DFT results

crystal, symmetry, case, functional, remark, result, observed
polar orthorhombic (Pca21) HfO2 with Ce on 18.8% of the cation sites, -, "stress-free, one quasi-random Hf26Ce6O64 cell, single domain, axis 1 the long one and 3 along the polarization as counted from fluorite", r2SCAN+rVV10, not checked against measurements, stiffness matrix element C44 86 GPa; stiffness matrix element C55 80 GPa; stiffness matrix element C66 114 GPa, -
freestanding (110)-oriented monoclinic Hf0.5Zr0.5O2 (P21/c) thin film with a thickness of 6 cation layers, -, "bare, with alternating planes of hafnium and zirconium", r2SCAN+rVV10, not checked against measurements; the k-mesh can miss a band edge, "EA (bulk band edge, mean of both faces) 1.79 eV", -
gaseous Sn(OH)⁻, -, "triplet, anion of: hydroxotin", ωB97X-D3(BJ), -, "ω_1 (harmonic, 3 modes in ascending order) 471 cm-1; ω_2 (harmonic, 3 modes in ascending order) 704 cm-1; ω_3 (harmonic, 3 modes in ascending order) 3892 cm-1", -
cation-deficient wurtzite Al0.67Sc0.33N with 2.08% of cation sites vacant to compensate O on 6.25% of anion sites, -, "cell relaxed to zero stress, single Al31Sc16N45O3 SQS, all units switched together via the layered hexagonal phase", LDA, the same calculation in r2SCAN+rVV10 missed its lab check; real films switch at far lower fields, "Ec,int from the path's maximum slope, forward direction 8.9 MV/cm; intrinsic Ec from the steepest slope of the path (backward) 8.7 MV/cm", -
H/Si(001)-(2×1) (fully covered apart from the reacting sites), -, "band of the Ge-N stretch of NH2 bonded to Ge (mixed with the wag of NH2 bonded to Ge; the higher in wavenumber of 2 such; one mode per cell) at the reacting site after the step NH3(g) → NH2* + H* (at the two atoms of one dimer (bare Ge and bare Ge)), cell covering 2.4 square nanometres", r2SCAN+rVV10, "not checked against measurements; this method's intensities are noisy on Si and Ge, and weak ones by twofold or more; the product may have lower forms", infrared intensity per cell for polarization perpendicular to the surface 0.2 km/mol, -
bare Ru(0001) surface, -, "reaction Ti(NMe2)4 → Ti(NMe2)3* + NMe2* (dissociative adsorption), cell cross-section 1.01 nm² parallel to the surface", r2SCAN+rVV10, this method missed its lab check on barriers, "ΔE‡ (from the adsorbed state) 0.77 eV; ΔE‡ measured from the infinitely separated reactants -2.97 eV; Ea,rev 0.17 eV; overall barrier height, largest energy difference between any state and a later, higher one 0.77 eV", -
amorphous ternary oxide containing gallium and zinc in a mole ratio of 5 to 1, -, "Ga atom (neighbours O at 1.83, 1.84 and 1.85 Å; H at 1.86 Å; nearest metal Ga at 2.92 Å; 1.81 Å from the defect) at an O vacancy holding one H (charge 0; as H on metal; the missing O was bonded to 3 Ga; nearest metals Ga at 1.8 Å, Ga at 1.9 Å, Ga at 2.3 Å, Ga at 2.9 Å and Ga at 3.3 Å)", LAK on r2SCAN geometries, not checked against measurements; a learned potential made the glass; the isotropic part lacks core polarization; this form is never the stable one in HSE06, ⁶⁹Ga isotropic HFC constant 567 MHz; ⁶⁹Ga principal hyperfine coupling (smallest in magnitude) 523 MHz; intermediate-magnitude ⁶⁹Ga A-tensor principal component 527 MHz; ⁶⁹Ga HFC tensor principal value of greatest magnitude 652 MHz, -
the gas-phase reaction TaMe2 → TaMe + Me, -, -, a collision-limit estimate on ωB97M(2)//PBE0-D3(BJ), not checked against measurements; a ground state's spin is unsure, log₁₀ of the upper-bound high-pressure-limit rate coefficient in s⁻¹ at 200 °C -16.8; log₁₀ of the upper-bound high-pressure-limit rate coefficient in s⁻¹ at 300 °C -10.9; log₁₀ of the upper-bound high-pressure-limit rate coefficient in s⁻¹ at 400 °C -6.8, -
TiCpCl adsorbed on Al-terminated Al3Ti(110), -, -, rev-vdW-DF2, -, "shortest titanium-titanium bond from adsorbate to surface 2.80 Å; shortest Ti–Al bond length between adsorbate and surface 2.87 Å; shortest Cl–Al bond length between adsorbate and surface 2.36 Å; r_max(Ti–C), adsorbate-internal bonds 2.42 Å; max. C-C bond length (adsorbate) 1.43 Å; Ti–Cl bond distance in the adsorbate 2.44 Å", -
calcium disilicide, R-3m, V_{Si}, RPBE, the same calculation in r2SCAN missed its lab check on diffusion in compounds, "E_f,eff (300 °C, stoichiometric composition) 0.81 eV", -
Hf2Ga, I4/mcm, -, r2SCAN, -, unit-cell parameter a 6.681 Å; cell parameter along the c axis 5.266 Å, "a = 6.69, c = 5.294 Å (diffraction)"
the reaction WOCl* → WCl* + O* on W(110), -, -, rev-vdW-DF2, -, W-O bond length in the transition state (breaking bond) 3.13 Å; magnitude of the TS imaginary frequency with the slab atoms held fixed 174 cm-1; net charge on the adsorbate at the saddle point (Bader partitioning) -1.22 e; ΔE_ZPE‡ for the forward reaction -0.03 eV, -
(101) surface of α-cristobalite SiO2 with a single-silanol density of 4.9 nm⁻², -, "Al atom (in AlCl2; bonded to 2 Cl, and to 2 O of the surface) of the adsorbed product of the step O-H* + AlCl3 → O-AlCl2* + HCl, at a coverage of 0.61/nm²", PBEsol ΔSCF on r2SCAN+rVV10 geometries, not checked against measurements; the product may have lower forms, aluminum 2p3/2 core-electron binding energy shift (ΔCEBE) from Al bonded to 3 Cl in gaseous AlCl3 -1.64 eV, -
CN on the bare copper (111) surface, -, "adsorbed without dissociation, 1.14/nm²", r2SCAN+rVV10, -, distortion energy of the surface on adsorption 0.04 eV; energy cost of distorting the adsorbate from its free geometry to its adsorbed geometry 0.01 eV; interaction energy between the distorted adsorbate and distorted surface -4.03 eV; nonlocal correlation contribution to the adsorption energy (dispersion) -0.15 eV; change in zero-point energy upon adsorption 0.04 eV; highest-frequency harmonic mode of the adsorbate 2049 cm-1, -
single Al atom on freestanding 1T-SnS2 monolayer with two S vacancies at nearest sites on opposite faces, -, -, RPBE on r2SCAN+rVV10 geometries, not checked against measurements, "Eb for penetration through the sheet, from the most stable site 1.73 eV", -
gaseous BCl2, -, name: boron dichloride, r2SCAN-D4//ωB97X-D3(BJ), not checked against measurements, vertical IP 8.91 eV; electron affinity at the fixed neutral geometry 0.42 eV; adiabatic electron affinity (EA_a) 1.09 eV; anion VDE 1.86 eV, -